formula, space group, case, observed, method, remark, result
monoclinic PtNiGeSi, "P2_1, No. 4", -, -, DFT (r2SCAN), doubtful: it includes the strain energy of another functional's geometry, E_f -0.24 eV/atom
PbGeBr6, P312, on the lattice of PbSnBr6, -, vdW-DF-C09, -, theoretical bandgap 0.66 eV
tetragonal HfO2, -, -, HfO2 (P21/c): volume 11.53 Å³/atom (diffraction), WC, -, volume per atom 10.9 A^3/atom
Ga2Sb4Te9, -, sheet, -, DFT (PBEsol), -, electron affinity 4.54 eV
orthorhombic MgNi2AgGe2, "Pmn2_1, No. 31", -, -, PW91, -, mean density of states in a window of roughly ±0.4 eV centred on E_F 0.405 states/eV per atom
tetragonal ordered Cd0.5Hg0.5S, "P-4m2, No. 115", under uniaxial strain of -2% in the [110] direction, -, MACE-MPA-0 (machine-learned potential), -, E(ε) − E(0) 0.660 meV atom⁻¹; stress along the uniaxial loading direction (positive for tension) -0.378 GPa
wurtzite CuCl, P63mc, -1% biaxial strain in the (0001) plane, "unstrained CuCl (phase not stated): band gap 3.4 eV (4.2 K, direct)", GW (G₀W₀@LDA), -, theoretical bandgap 1.58 eV
rhombohedral CoNiGe2Si2, "R-3m, No. 166", [1-100]–[0001] shear strain: +2.25%, -, DFT (PBEsol), -, average nearest-neighbor distance ⟨d_NN⟩ 2.343 angstrom; shortest center-to-vertex distance in the Ge coordination polyhedron 2.328 angstrom; maximum first-shell Ge–neighbour separation r_max 2.403 angstrom
rhombohedral BiNiO3, "R3c, No. 161", under biaxial strain of -1% in the (0001) plane, -, PET-OMAD-S (machine-learned potential), -, volume per atom 11.0 A^3/atom
delta-Ni5Ga3, -, under uniaxial strain of +2% in the [100] direction, -, DFT (PBE), -, maximum first-shell Ga–neighbour separation r_max 2.812 angstrom; average Poisson strain -0.796 %
trigonal Mg2CdCu3O6, "P3m1, No. 156", -, -, DFT (PBE), -, mass density 6.007 g/cc; average nearest-neighbor distance ⟨d_NN⟩ 2.150 angstrom; cell parameter a 3.081 angstrom; length of lattice vector c 15.05 angstrom; average Cu-site bond length (6 nearest neighbors) 2.154 angstrom
Hg2ZnTe3, C2, -, -, PET-OMat-S (machine-learned potential), -, E_f -0.19 eV/atom
TaRe2S5Se, -, 2D slab, -, DFT (PBE), -, average nearest-neighbor distance ⟨d_NN⟩ 2.415 angstrom; separation of the outermost nuclei along the surface normal 3.271 angstrom; cell parameter a 3.218 angstrom; b 17.00 angstrom; average Re-site bond length (6 nearest neighbors) 2.435 angstrom
CoAuCu, P3m1, -, -, DFT (PBEsol), -, E_f 0.24 eV/atom
rhombohedral Al2O3, "R3m, No. 160", under biaxial strain of +1.5% in the (0001) plane, -, DFT (LDA), -, lowest optical phonon frequency at Γ (imaginary shown as negative) 230.3 cm^-1
tetragonal Fe2SbO5, "I4_1/amd, No. 141", -, -, DFT (PBE), doubtful: it includes the strain energy of another functional's geometry, E_f -1.04 eV/atom
cubic ordered AlAs0.25P0.75, "P-43m, No. 215", under biaxial strain of +0.75% in the (111) plane, -, GLLB-SC, -, theoretical direct band gap 2.278 eV
TaSnS2Se2, -, 2D slab, -, revPBE, doubtful, work function Φ 5.14 eV
MnFeNi, I4mm, +1.5% uniaxial strain along [001], -, DFT (PBE), not the ground state, mean density of states in a window of roughly ±0.2 eV centred on E_F 1.373 states/eV per atom; average electron speed at the Fermi level 2.255 10⁵ m/s; spin polarization near the Fermi level 48.47 %; maximum atom-resolved spin moment 2.269 Bohr magnetons; E(ε) − E(0) 1.626 meV atom⁻¹; stress along the uniaxial loading direction (positive for tension) 3.287 GPa
tetragonal Bi2Pd, -, under biaxial strain of +2.4% in the (001) plane, -, PBE+D3(BJ), -, lowest optical phonon frequency at Γ (imaginary shown as negative) 43.65 cm^-1
rhombohedral ordered Na0.5Li0.5NbO3, "R3, No. 146", -, -, DFT (PBE), -, direction-averaged hole mass m_h (harmonic mean) 2.946 mₑ
C15 TiCo2, "Fd-3m, No. 227", -, -, LDA (VWN), -, mean density of states in a window of roughly ±0.2 eV centred on E_F 1.334 states/eV per atom
SnV3Ge4, P-43m, on the lattice of SnSi3Ge4, -, DFT (r2SCAN), -, net spin moment 0.37 μB/atom
cubic Mn4N, "Pm-3m, No. 221", -, "saturation moment per atom 0.228 μB (ε, 77 K, magnetic measurement)", BLYP, doubtful, net spin moment 0.25 μB/atom
tetragonal Sn2CGe, "P-4m2, No. 115", at a pressure of 1.5 GPa, -, PET-OMAD-S (machine-learned potential), without LO-TO splitting, top zone-centre optical mode 494 cm^-1
Bi-IV, Cmce, -, -, DFT (LDA), -, mean density of states in a window of roughly ±0.2 eV centred on E_F 0.555 states/eV per atom
rhombohedral ZnGeN2, "R3m, No. 160", at a pressure of 6 GPa, -, DFT (PBEsol), -, lowest optical phonon frequency at Γ (imaginary shown as negative) 114.5 cm^-1
hexagonal SiC, "P-6m2, No. 187", -, -, rev-vdW-DF2, -, lowest optical phonon frequency at Γ (imaginary shown as negative) 65.60 cm^-1
tetragonal Si5C3Ge2, "I-4m2, No. 119", under biaxial strain of +0.8% in the (001) plane, -, DFT (PBEsol), -, mean density of states in a window of roughly ±0.2 eV centred on E_F 0.203 states/eV per atom; mean in-plane normal stress in the tension-positive convention 1.431 GPa
cubic Au3Zn, "Pm-3m, No. 221", -, -, DFT (PBEsol), -, mean density of states in a window of roughly ±0.2 eV centred on E_F 0.320 states/eV per atom; average electron speed at the Fermi level 9.727 10⁵ m/s; Hill shear modulus 22.05 GPa; Young's modulus E in the Hill approximation 63.23 GPa; elastic stiffness c11 176.8 GPa; elastic stiffness c12 150.4 GPa
monoclinic SnZnS2, "Pm, No. 6", under biaxial strain of -4.5% in the (010) plane, -, r2SCAN+rVV10, doubtful: so small a gap may close between the k-points, theoretical bandgap 0.03 eV
cubic Ni7Au, "Fm-3m, No. 225", -, -, EAM (force field), -, volume per atom 11.6 A^3/atom